Calculated properties

Formula, Space group, Case, Theory, Volume per atom [Å³ per atom], experiment
tetragonal rutile O2Sn, -, -, MACE-MPA-0 (machine-learned potential), 12.5, volume 11.92 Å³/atom (diffraction)
HfZrSeSTe2, Pm, 1 + 1 superlattice, PBE+D3(BJ), 25.8, -
CsHfLaO6Zr, "Cm, no. 8", superlattice with 1/1 periodicity, GGA-PBE, 14.8, -
ordered Cd0.5Hg0.5O, "P3m1, no. 156", -, r²SCAN, 16.9, Cd0.5Hg0.5O (C2/m): volume 15.04 Å³/atom (diffraction)
K2NbO6Ta, "Fm-3m, no. 225", superlattice with 1/1 periodicity, MACE-MPA-0 (machine-learned potential), 13.2, -
As2Ga4PSb, "Pc, no. 7", superlattice with 2/2 periodicity, GGA-PBEsol, 23.3, -
AlBN2, P3m1, -, GGA-PBEsol, 8.2, -
InNaSe2, "I-42d, no. 122", -, GGA-PBEsol, 29.9, InNaSe2 (R-3m): volume 23.79 Å³/atom (diffraction)
CHfNZr, "P-6m2, no. 187", superlattice with 4/4 periodicity, MACE-MPA-0 (machine-learned potential), 12.5, -
AlGaInN2Sb, "Cm, no. 8", superlattice with 1/1 periodicity, MACE-MPA-0 (machine-learned potential), 17.7, -
GePdPtSi, "Pm, no. 6", superlattice with 2/2 periodicity, GGA-PBE, 16.0, -
AlGaIn2N4, "Pm, no. 6", superlattice with 1/1 periodicity, GGA-PBEsol, 13.0, -
Sn2Si2CGe3, Pmm2, -, GGA-PBEsol, 21.1, -
GeTi, "F-43m, no. 216", -, GGA-PBE, 25.0, -
Al2SbAs, P-4m2, 1 + 1 superlattice, PBE+D3(BJ), 25.8, -
BN2Sc, "P3m1, no. 156", -, PET-OMAD-S (machine-learned potential), 10.0, -
ordered Ge0.5Si0.5O2, "Pmn21, no. 31", -, GGA-PBEsol, 8.6, -
HfS2Te2Zr, "Pm, no. 6", -, PBE+D3(BJ), 26.1, -
Al3Ga3P4As2, Cm, 1 + 1 superlattice, GGA-PBEsol, 21.1, -
AlNa6SnZn, "Cm, no. 8", superlattice with 1/1 periodicity, GGA-PBE, 28.6, -
β-cristobalite O2Si, "Fd-3m, no. 227", -, LDA, 16.8, volume 15.04 Å³/atom (diffraction)
AsPPd2Sr, "I4mm, no. 107", -, GGA-PBE, 19.2, -
ScInGa2O6, P-6m2, 2 + 2 superlattice, GGA-PBE, 11.8, -
Br6K2Se, "Fm-3m, no. 225", -, GGA-PBE, 33.9, volume 30.91 Å³/atom (diffraction)
Li2Mg2BiAs, P21/m, 2 + 2 superlattice, GGA-PBEsol, 19.9, -
wurtzite AlAs, -, -, GFN1-xTB (tight binding), 21.7, AlAs (F-43m): volume 22.67 Å³/atom (diffraction)
HfSe2Te2Ti, "P3m1, no. 156", -, LDA, 24.3, -
CrFe, "P4/mmm, no. 123", superlattice with 3/3 periodicity, GGA-PBEsol, 10.9, -
BCNi2, "Pmma, no. 51", superlattice with 1/1 periodicity, GGA-PBEsol, 7.8, -
LaNb2O8Sc, "I-4, no. 82", -, SevenNet-l3i5 (machine-learned potential), 12.9, -
PbSSnTe, "Pm, no. 6", superlattice with 2/2 periodicity, GGA-PBE, 32.3, -
AgAuInSn, "P2/m, no. 10", superlattice with 2/2 periodicity, GGA-PBEsol, 22.1, -